How well do first-principles methods describe C5H13N3O5 (P21)?

Volume
- calculated, r2SCAN+rVV10: 8.15 Å³/atom
- lab: 8.51 Å³/atom (293 K, diffraction)